InSb, Si atom occupying a Sb lattice site, 1/16 substitution by DFT (PBEsol) (remark: doubtful) => substitutional energy 0.87 eV
WSiC$_{2}$(11$\bar{2}$0) surface (P3m1, no. 156), 9.3 Å thick layer by DFT (PBEsol) => E$_{surf}$ 2.26 J/m^2
V2O5 (Pnma) by DFT (LDA) => computed widest band gap in the vicinity of the Fermi level 1.581 eV, computed energy gap between occupied and unoccupied states 1.581 eV; vs expt.: V2O5 (orthorhombic alpha-V2O5, Pmmn): optical gap 2.47 eV (powder, UV-Vis absorption)
YInHf$_{2}$O$_{7}$ (C2, no. 5) by DFT (PBEsol) => formation energy -3.09 eV atom⁻¹
InAlSbAs (P3m1, no. 156) by PBEsol0 => computed band-gap energy 1.05 eV
Ge$_{7}$C (P3m1, no. 156) by DFT (PBEsol) => cell parameter a 3.829 Å, c lattice constant 12.68 Å
ThRhSi3 (I4mm), (100) surface, 8.5 Å film by PET-MAD-S 1.6 (machine-learned potential) => E$_{surf}$ 1.32 J/m^2
HfZrH4 (Imma), neutral H vacancy (next to 6 H, 3 Hf and 1 Zr), 24-atom cell, from the pure elements by r²SCAN+D3(BJ) (remark: doubtful: it includes the strain energy of another functional's geometry) => formation enthalpy 0.85 eV
MgCr$_{2}$O$_{4}$ (I4$_{1}$/amd, no. 141), Zn atom occupying a Mg lattice site, 1/4 substitution by LAK => net spin magnetic moment per cell 0.000 μB, largest on-site spin moment 2.832 μB
SnOS(001) surface (P2$_{1}$3, no. 198), 11.5 Å thick layer by HSE06@PBE => ionization potential (IP) 7.00 eV
FePt$_{2}$Ni (P4/mmm, no. 123), Al atom occupying a Ni lattice site, 12.5% Al-doped by DFT (PBE) => cell parameter a 2.732 Å, c lattice constant 7.372 Å, avg. dopant–NN distance (12 neighbors) 2.703 Å, relative change in volume per atom 0.440 %
Al$_{2}$NP(11$\bar{2}$0) surface (R3m, no. 160), 8.6 Å thick layer by hybrid DFT (HSE06) => ionization potential (IP) 5.44 eV
NiGa$_{2}$S$_{4}$ (C2/m, no. 12), neutral S vacancy (4-fold site), 28-atom cell, chemical potentials of the pure elements by DFT (LDA) (remark: doubtful: it includes the strain energy of another functional's geometry) => formation enthalpy 1.76 eV
Zn$_{5}$S$_{2}$Se$_{2}$Te(100) surface (Imm2, no. 44), 4.0 Å thick layer by DFT (PBE) => ionization potential (IP) 5.07 eV
CoCuSi$_{2}$(010) surface (Pmn2$_{1}$, no. 31), 10.4 Å thick layer by DFT (PBE) => workfunction 4.69 eV
Y$_{2}$ScIn$_{3}$AlGaN$_{8}$ (Cm, no. 8) by PET-OMAD-S (machine-learned potential) => bulk modulus B$_{0}$ 178 GPa